1. NaAlS2 (R3m): HSE onset of the high-absorption region (α ≥ 10/μm) 4.564 eV, reflectivity at 589 nm 14.71 %, real refractive index (589 nm) 2.244, 589 nm extinction coefficient 0.000, real refractive index (193 nm) 2.877, 193 nm extinction coefficient 1.407
2. Co$_{3}$GeO$_{4}$ (I-42m): HSEsol highest spin moment of any atom 2.379 μB
3. Co$_{2}$Pt$_{2}$NiAl (C2/m), +3% uniaxial strain along [001]: PET-OMat-S (machine-learned potential) strain energy E$_{s}$ 6.521 meV atom⁻¹, σ$_{uniaxial}$ (tensile > 0) 5.104 GPa
4. LaCoGe$_{6}$ (P4/mmm): LDA (remark: doubtful: it includes the strain energy of another functional's geometry) formation energy per atom -0.22 eV/atom
5. Cu2FeGeSe4 (Pmn21): GGA-PBEsol (remark: not the ground state) average volume per atom 21.1 Å3/atom
6. SrSn$_{2}$Se$_{3}$ (Immm): PET-OMAD-S (machine-learned potential) formation energy per atom -0.97 eV/atom
7. C$_{14}$H$_{24}$Si$_{2}$ (C2/m), at 0.5 GPa: non-SCC DFTB+LJ (tight binding) theoretical band-gap energy 5.51 eV
8. Zn6SnSiNF (F-43m): vdW-DF3-opt1 formation energy per atom 0.15 eV/atom
9. SrLa$_{2}$ZrO$_{6}$ (R-3): GGA-PBEsol formation energy per atom -3.38 eV/atom
10. SrIrRu (Imma): GGA-PBEsol mean density of states in a window of roughly ±0.2 eV centred on E$_{F}$ 1.320 states/eV per atom, G$_{H}$ 40.48 GPa, Young's modulus (Voigt–Reuss–Hill average) 111.5 GPa, Voigt-Reuss-Hill Poisson ratio ν$_{VRH}$ 0.377, polycrystalline longitudinal sound velocity 4.245 km s⁻¹, isotropic aggregate V$_{S}$ 1.885 km s⁻¹
11. TiNbO$_{4}$ (I-4m2): TPSS mean density of states in a window of roughly ±0.2 eV centred on E$_{F}$ 0.531 states/eV per atom, spin polarisation in the vicinity of the Fermi level 72.71 %, highest spin moment of any atom 0.461 μB
12. Ca3V2O8 (C2/m), -0.75% uniaxial strain along [010]: r²SCAN a-axis length 9.826 Å, unit-cell edge length b 5.465 Å, unit-cell parameter c 6.895 Å, theoretical density 3.454 g/cc, mean nearest-neighbour distance 1.845 Å, minimum distance from V to its nearest neighbors 1.685 Å [expt.: unstrained Ca3V2O8 (II, trigonal, R3c): density = 3.172 g/cm³]
13. bridgmanite (MgSiO3) (Pnma): r²SCAN a-axis length 4.932 Å, unit-cell edge length b 6.897 Å, unit-cell parameter c 4.769 Å, theoretical density 4.111 g/cc, mean nearest-neighbour distance 1.834 Å [expt.: a = 4.93, b = 6.899, c = 4.778 Å (diffraction, on the paper's own axes), density = 4.108 g/cm³ (orthorhombic perovskite)]
14. CdZn$_{4}$SeTe$_{4}$ (Imm2): GGA-PBEsol (remark: without LO-TO splitting) maximum zone-center phonon frequency (no LO-TO splitting) 214 cm^-1
15. Ti3Ni2Cu (P-3m1): LAK mean density of states in a window of roughly ±0.2 eV centred on E$_{F}$ 1.100 states/eV per atom
16. Ag$_{2}$SrO$_{2}$ (P-3m1): mBEEF average volume per atom 16.4 Å3/atom